| formula | space group | case | method | remark | result | observed |
|---|---|---|---|---|---|---|
| cubic rhenium trioxide | - | - | DFT (PBEsol) | - | lattice constant a 3.768 Å | a = 3.8 Å (D0_9) |
| rhombohedral Si2CGe | R3m | Sb substitutional on Si (3-fold site), Sb doping level: 12.5% | DFT (PBEsol) | - | lattice constant a 3.578 Å; lattice constant c 17.51 Å; mean distance from the doped site to its 3 nearest neighbours 2.384 Å; change in volume per atom 10.38 % | - |
| Cd3ZnTe4 | P-43m | Se substituting for Te, 1 in 16 | DFT (PBE) | - | substitution energy -0.29 eV | - |
| Zn4Te3S | P-43m | - | SevenNet-l3i5 (machine-learned potential) | - | volume 27.1 Å³ per atom | - |
| Cd5HgTe6 | P3m1 | neutral Cd vacancy (site 5 of 5), 36-atom cell | WC | doubtful: the moment doesn't fit the electron count, so bands are partly filled on this k-mesh | net spin moment of the cell 0.759 μB; largest spin moment on one atom 0.070 μB | - |
| hexagonal Hf5ZrN6 | P-6m2 | neutral N vacancy defect (site 2 of 3), 48-atom supercell, elemental reference states | r2SCAN meta-GGA | doubtful: it includes the strain energy of another functional's geometry | defect formation energy 3.96 eV | - |
| Sb2STe2 | R3m | sheet, 2 layers | PBE+D3(BJ) | doubtful | ionization potential 5.67 eV | - |
| monoclinic HfTaSe3Te | Pm | neutral Se vacancy defect (site 5 of 6), 24-atom supercell | r²SCAN+D3(BJ) | - | mean outward shift of the defect site's first shell of neighbours 0.369 Å; largest shift of a host atom 0.481 Å | - |
| hexagonal BaSi2 (barium disilicide) | P6/mmm | (11-20) surface plane, t_film = 8.2 Å | DFT (PBE) | - | work function 2.79 eV | - |
| ferroelectric lithium niobate(11-20) surface | - | t_film = 7.8 Å | PET-OMAD-S (machine-learned potential) | - | surface energy 1.21 J/m² | - |
| WMo3Te8 | P-6m2 | neutral Te vacancy (site 4 of 4), 36-atom cell | HSE06@PBE | - | calculated widest gap near the Fermi level 0.963 eV; calculated gap between filled and empty levels 0.963 eV; net spin moment of the cell 2 μB; largest spin moment on one atom 0.605 μB | - |
| rhombohedral CdHgAsI | R3m | - | MACE-MPA-0 (machine-learned potential) | - | lowest optical phonon at the zone centre (negative if imaginary) 19.16 cm⁻¹ | - |
| PdNiGe2 | - | slab model of the (100) surface, thickness t ≈ 9 Å (ordered-cell indices), Ir substitution at the outermost Ni sites | DFT (PBEsol) | - | mean distance to the nearest neighbour 2.416 Å; height between the outermost atoms 7.171 Å; distance from a replaced site to the nearest atom of the rest of the film 2.379 Å | - |
| monoclinic ordered Zr0.5Ti0.5GeSi | C2 | - | PET-MAD-S 1.6 (machine-learned potential) | - | shear modulus (Hill average) 76.48 GPa; Young's modulus (Hill average) 186.4 GPa; Poisson's ratio (Hill average) 0.219; longitudinal speed of sound in a polycrystal 6.055 km/s; transverse speed of sound in a polycrystal 3.632 km/s; elastic Debye temperature 472.2 K | - |
| rocksalt hafnium nitride(001) surface | Fm-3m | t_film = 11.3 Å | PW91 | - | work function 2.26 eV | HfN (Fm-3m): work function 3.7 eV |
| orthorhombic lanthanum tantalate(010) surface | - | t_film = 7.5 Å | DFT (PBE) | - | electron affinity 3.02 eV | - |
| orthorhombic TaW | Cmmm | - | r2SCAN meta-GGA | - | density of states within about 0.2 eV of the Fermi level 0.759 states/eV per atom; mean Fermi velocity 6.274 10⁵ m/s | - |
| monoclinic germanium arsenide | - | 2D slab, number of layers: 1 | HSE06@PBE | - | calculated band gap 2.11 eV | bulk GeAs (monoclinic layered, C2/m): band gap 0.8 eV (single crystal, 77 K, scanning tunnelling spectroscopy) |
| monoclinic CuAl7 | C2/m | neutral Al vacancy defect (site 4 of 4), 32-atom supercell | r2SCAN meta-GGA | - | density of states within about 0.4 eV of the Fermi level 0.359 states/eV per atom | - |
| Ga4SeS3 | P1 | Hg substituting for Ga (site 2 of 4), 1 in 16 | PBE+rVV10L | doubtful: it includes the strain energy of another functional's geometry | substitution energy 1.69 eV | - |
| rhombohedral ordered Zr0.2Ti0.8N | R-3m | - | DFT (PBEsol) | - | density of states within about 0.4 eV of the Fermi level 0.385 states/eV per atom | - |
| tetragonal ordered Sc0.5Al0.5N(110) surface | P4/mmm | t_film = 8.7 Å | DFT (PBE) | - | surface energy 0.96 J/m² | - |
| BaSrHf6O12 | R3m | - | MACE-MPA-0 (machine-learned potential) | - | shear modulus (Hill average) 25.08 GPa; Young's modulus (Hill average) 70.38 GPa; elastic constant C11 212.6 GPa; elastic constant C12 107.6 GPa; elastic constant C13 68.64 GPa; elastic constant C33 186.5 GPa | - |
| rhombohedral ordered PbS0.5Se0.5(11-20) surface | R-3m | t_film = 8.5 Å | PET-MAD-S 1.6 (machine-learned potential) | - | surface energy 0.28 J/m² | - |